First-principles data

According to GGA-PBEsol, a Ni_Ir center (next to 3 Al and 6 Th) in AlIrTh [P31m] (substituted fraction x = 1/9) has a density of states within about 0.4 eV of the Fermi level of 0.627 states/eV per atom.
In experiments on Ru2Nd2O7 (Fd-3m), the ordered moment is 1.54 μB (for Nd, at 0.4 K, by neutron diffraction, on a powder). According to SOGGA, Ru2Nd2O7 [I41/amd] has a density of states within about 0.4 eV of the Fermi level of 1.615 states/eV per atom, a spin polarisation near the Fermi level of 59.28 % and a largest spin moment on one atom of 2.774 μB.
At the r²SCAN+rVV10 level, Sn3Se4 [R-3m] shows a density of states within about 0.4 eV of the Fermi level of 0.415 states/eV per atom.
At the r²SCAN level, a Zn_Al center (8-fold site) in Al3Ga4Ba [P4/mmm] (8.33% Zn doping) shows a density of states within about 0.4 eV of the Fermi level of 0.263 states/eV per atom.
At the vdW-DF-cx level, an In_Si center (site 3 of 5) in Ge2Si5C [P3m1] (substituted fraction x = 1/20) shows a density of states within about 0.4 eV of the Fermi level of 0.133 states/eV per atom.
At the HSE06 level, a Sc_Ta center (next to 2 Ag, 7 Al, 3 Cu and 4 Ta) in Al2CuAgTa2 [Pm] (substituted fraction x = 1/12) shows a density of states within about 0.4 eV of the Fermi level of 0.474 states/eV per atom.
According to HSE06, an As_Ge center in Al3ZnCa3Ge2 [P31m] (substituted fraction x = 1/6) has a density of states within about 0.4 eV of the Fermi level of 0.274 states/eV per atom.
At the SOGGA level, ZnNb3 [Pm-3n] shows a density of states within about 0.4 eV of the Fermi level of 1.240 states/eV per atom.
According to GAM, a Hf_Sc center (14-fold site) in ZnPd2PtSc4 [R-3m] (substituted fraction x = 1/16) has a density of states within about 0.4 eV of the Fermi level of 0.867 states/eV per atom.
According to HISS, a neutral Sn-on-Co antisite (9-fold site) in HfCoSn [P-62c] (36-atom cell) has a density of states within about 0.4 eV of the Fermi level of 0.316 states/eV per atom.
According to LDA, fluorite-type Al2Pt has a density of states within about 0.4 eV of the Fermi level of 0.388 states/eV per atom.
At the GGA-PBEsol level, In4Ni2Sc3 [P-6] shows a density of states within about 0.4 eV of the Fermi level of 0.431 states/eV per atom.
According to LDA, a Ge_Si center in ZnPt2Si2 [C2/m] (25% Ge doping) has a density of states within about 0.4 eV of the Fermi level of 0.272 states/eV per atom.
According to LDA, AgInGa2 [P4/mmm] has a density of states within about 0.4 eV of the Fermi level of 0.360 states/eV per atom.
At the GGA-PBEsol level, a v_Rb^{0} center (4-fold site) in PtRb3O4 [I4/mmm] (supercell of 32 atoms) shows a density of states within about 0.4 eV of the Fermi level of 0.981 states/eV per atom.
According to mBEEF, vanadium on the Cr site (site 2 of 4) in Cr8WTa3 [P3m1] (substituted fraction x = 1/24) has a density of states within about 0.4 eV of the Fermi level of 1.053 states/eV per atom.
According to GGA-PBEsol, WCoGdNaO6 [P21] has a density of states within about 0.4 eV of the Fermi level of 0.348 states/eV per atom, a spin polarisation near the Fermi level of -92.93 % and a largest spin moment on one atom of 6.851 μB.
According to GGA-PBEsol, a C_i^{0} center in Pt2ZrMg3 [Pmc21] (supercell of 24 atoms) has a density of states within about 0.4 eV of the Fermi level of 0.422 states/eV per atom.
At the r²SCAN+SOC level, a Pt_Ge center in Ti5Ge3 [P63/mcm] (substituted fraction x = 1/12) shows a density of states within about 0.4 eV of the Fermi level of 0.731 states/eV per atom.
According to HSE06, Cu8AgPt3 [C2/m] has a density of states within about 0.4 eV of the Fermi level of 0.241 states/eV per atom.
At the mBEEF level, a Ta_Nb center in AlFeMnNb [F-43m] (substituted fraction x = 1/8) shows a density of states within about 0.4 eV of the Fermi level of 0.612 states/eV per atom, a spin polarisation near the Fermi level of -26.34 %, a net spin moment of the cell of 39.75 μB and a largest spin moment on one atom of 3.495 μB.
According to r²SCAN+D4, an Ag_La^{0} center (next to 4 Ag, 1 Al and 9 La) in AlAgLa4 [P4/mmm] (supercell of 24 atoms) has a density of states within about 0.4 eV of the Fermi level of 0.997 states/eV per atom.
According to MS0, PtNbGe [P21/m] has a density of states within about 0.4 eV of the Fermi level of 0.474 states/eV per atom.
At the TM level, ordered TiTa0.25Nb0.75Te [I4mm] shows a density of states within about 0.4 eV of the Fermi level of 0.738 states/eV per atom.